First-principles data

[r2SCAN+U] Sr2V3O18Se5 in #62: average volume per atom = 14.6 Å3/atom [expt.: volume 14.57 Å³/atom (293 K, diffraction)]
[BLYP] CsCl-type CdTm in #221: average volume per atom = 26.3 Å3/atom [expt.: volume 24.21 Å³/atom (diffraction)]